Simulation summary

crystal  symmetry  system  functional  V/N [Å3/atom]  measured
α-zinc phosphide  -  -2% (001) biaxial strain  DFT (PBEsol)  17.5  unstrained Zn3P2 (P42/nmc): volume 18.59 Å³/atom (diffraction)
Pb4 S2 Sn3 Te5  Cm  -  MACE-MPA-0 (machine-learned potential)  32.2  -
HfZr4C4P  I4/mmm  -  N12  13.4  -
Ba2CdBi2  Cmc21  -  HSE06 hybrid DFT  40.2  -